* La5Ir2O12 (C2/m): DFT-r2SCAN bulk elastic modulus 141 GPa
* orthorhombic SrGe₆N₈ (Imm2, #44): DFT-r2SCAN bulk elastic modulus 119 GPa
* GdCuO3 (R-3c): DFT-r2SCAN bulk elastic modulus 187 GPa
* tetragonal Ti₂Ge (P4/nmm, #129): DFT-r2SCAN bulk elastic modulus 130 GPa
* tetragonal copper iron sulfide (P4̄m2, #115): DFT-r2SCAN bulk elastic modulus 84 GPa [observed: CuFeS2 (chalcopyrite, tetragonal, I-42d): bulk modulus = 69.9 GPa (powder, high-pressure X-ray diffraction)]
* Zr32N43 (C2/m): DFT-r2SCAN bulk elastic modulus 198 GPa
* rhombohedral Zr₃O₂ (R3̄c, #167): DFT-r2SCAN bulk elastic modulus 189 GPa
* triclinic Ag₂CuAsO₄ (P1, #1): DFT-r2SCAN bulk elastic modulus 77 GPa